Computed values

Q: What does SevenNet-0 (machine-learned potential) give for In₂AsBi in I4̄2d?
A: The E_f is -0.08 eV/atom.

Task: estimate the optB86b-vdW result for UPtSn in P6̄2m (remark: doubtful: it includes the strain energy of another functional's geometry).
Answer: E_f -0.46 eV/atom

Q: What does r²SCAN give for In₅AlP₃Sb₃ in P3m1?
A: The E_f is -0.27 eV/atom.

Q: What does r²SCAN give for SrMgPd2Hg in I-4m2?
A: The E_f is -0.56 eV/atom.

Q: What does r2SCAN+D3(BJ) give for Hf₄Te₅S₃ in Cm?
A: The E_f is -1.30 eV/atom.

Task: estimate the LDA result for HfZrFe₄ in P3̄m1 (remark: doubtful: it includes the strain energy of another functional's geometry).
Answer: E_f -0.28 eV/atom

Task: estimate the r²SCAN result for SrPdAuAsSb in P4/nmm.
Answer: E_f -0.71 eV/atom

Q: What does WC give for Sc₃FeO₆ in Cmc2₁ (spins ferromagnetic) (remark: doubtful: it includes the strain energy of another functional's geometry)?
A: The E_f is -3.20 eV/atom.

Task: estimate the r²SCAN result for Ca4MgTe4S in Immm.
Answer: E_f -1.79 eV/atom

Task: estimate the r2SCAN+rVV10 result for Ti₂FeN in R3̄m.
Answer: E_f -1.00 eV/atom

Q: What does r2SCAN+SOC give for Pb3Zn4Se7 in Cm (remark: doubtful: it includes the strain energy of another functional's geometry)?
A: The E_f is -0.60 eV/atom.

Task: estimate the PBEsol result for VPt3 in Pmmn.
Answer: E_f -0.48 eV/atom
Experiment gives VPt3 (I4/mmm) a formation enthalpy of -110 kJ/mol (direct synthesis calorimetry at 1473 K).